Calculated properties

Pu2C3-type Y2C3 | r²SCAN | total magnetic moment per atom: 0.00 Bohr magnetons per atom
CdZr(AsO4)2 (space group C2/m), (10-1) surface, against: Si | band alignment (HSE06, as a correction to r2SCAN+rVV10) (remark: about 1.4 eV less on a face of like energy) | VBO relative to Si (HSE06, lowest-energy facet, positive for a VBM below that of Si): 3.04 eV
In2Ca3Br8 (space group R-3m) | r2SCAN+rVV10 | ρ_calc: 3.51 g/cm^3 | E_hull (compound itself excluded from the hull): 36 meV/atom | cohesive energy per atom: 3.62 eV per atom
GaCe7 (space group Fm-3m) | r²SCAN (remark: the magnetic order is undecided) | largest site-resolved magnetic moment: 0.50 μ_B | volume magnetization μ0M: 0.00 T | absolute spin polarisation at the Fermi level: 0.00 % | energy of the lowest non-ferromagnetic order relative to the ferromagnetic state: 0.0 meV per magnetic atom
ordered Hg0.5Cd0.25Zn0.25S (space group I-4), carriers: both | HSE06 with spin-orbit coupling where it matters, averaged at 300 K, over all directions | average effective mass of holes with the HSE06 hybrid functional: 0.85 mₑ
In2NbTi3N2 (space group P3m1), (10-10) slab | r²SCAN | r2SCAN-calculated energy of nondissociative adsorption of NH3: -1.01 eV
MgLi2GeO4 (space group Pc) | r²SCAN | formation enthalpy: -2.36 eV per atom
In2Sc6O (space group Fm-3m), (100) slab | RPBE | non-dissociative NH3 adsorption energy with the RPBE functional: -0.68 eV
TbAu6Zn6 (space group Immm) | r²SCAN | compression modulus: 113 GPa
Ir16Hf15YbLa8 (space group P-4m2) | r²SCAN | ρ_calc: 12.97 g/cm^3 | E_hull (compound itself excluded from the hull): 13 meV/atom | cohesive energy per atom: 6.95 eV per atom | DOS at the Fermi level: 0.88 per eV per atom
ordered HgTe0.8Se0.2 (space group R3m) | r2SCAN+rVV10 | compression modulus: 45 GPa
orthorhombic CoP | r2SCAN+rVV10 | volume: 11.2 Å³/atom [expt.: volume 11.66 Å³/atom (diffraction)]
Pb2Pt (space group I4/mcm), (100) slab | PBEsol | specific surface energy: 0.51 J m⁻²
TlAgY2 (space group Fm-3m), (110) slab | r²SCAN | specific surface energy: 1.01 J m⁻²
Pu2Hg3Bi3 (space group Pmmm) | r²SCAN | largest site-resolved magnetic moment: 5.33 μ_B | volume magnetization μ0M: 0.00 T | absolute spin polarisation at the Fermi level: 0.00 % | energy of the lowest non-ferromagnetic order relative to the ferromagnetic state: -61 meV per magnetic atom
Zr2InN (space group P63/mmc), (10-10) surface | r²SCAN (remark: on (10−10), O next to Zr, H to In and Zr) | dissociation barrier of adsorbed H2O (r2SCAN): 0.41 eV | ETS(H2O dissociation, r²SCAN): -0.432 eV
LiHf2N3 (space group Cmcm), (010) surface | r²SCAN | specific surface energy: 1.42 J m⁻²
OsTb3Si3 (space group C2/m) | r²SCAN | formation enthalpy: -0.87 eV per atom
ordered Hg0.4Cd0.6Se0.2S0.8 (space group I-4m2) | HSE06 | computed Eg: 1.04 eV
BaCuO4 (space group P-1) | r2SCAN+U | formation enthalpy: -1.32 eV per atom
AlGaCo (space group Pmmm) | r²SCAN (remark: the magnetic order is undecided) | total magnetic moment per atom: 0.03 Bohr magnetons per atom
WSn3O6 (space group C2/c), (010) slab | r²SCAN | specific surface energy: 0.03 J m⁻²
Ag2SiTe2Se (space group Imm2) | r2SCAN+rVV10 | volume: 27.8 Å³/atom
FeTaGe (space group Pnma) | PBEsol | shear elastic modulus: 101 GPa | E: 264 GPa
Al4Ta2C5 (space group R-3m), F interstitial (F_i) | r²SCAN | interstitial fluorine binding energy: 1.06 eV | relaxation volume of one F interstitial: 7.5 Å^3 | net cell magnetic moment change ΔM for one added F atom: 0.00 μ_B
AgZn2InO4 (space group I-42m) | r²SCAN | ρ_calc: 6.30 g/cm^3 | E_hull (compound itself excluded from the hull): 156 meV/atom | cohesive energy per atom: 3.73 eV per atom
SnTe7S16 (space group R-3m) | HSE06+D3 | total magnetic moment per atom: 0.00 Bohr magnetons per atom
WC-type WN, (10-12) slab | r²SCAN | specific surface energy: 1.31 J m⁻²
Ni5O8 (space group R-3m) | r2SCAN+U | ρ_calc: 5.25 g/cm^3 | E_hull (compound itself excluded from the hull): 59 meV/atom
TiO2-B | r²SCAN | total magnetic moment per atom: 0.00 Bohr magnetons per atom
LaPt2Al2 (space group P4/nmm), (201) surface | r²SCAN | electron work function: 3.64 eV
Ga2Sr2O5 (space group Pbca), N interstitial (N_i) | r2SCAN, against HSE06's band edges | donor level below the CBM: 2.57 eV | acceptor level position above Ev: 3.01 eV | distance of the deepest charge transition level from the closer band edge: 2.25 eV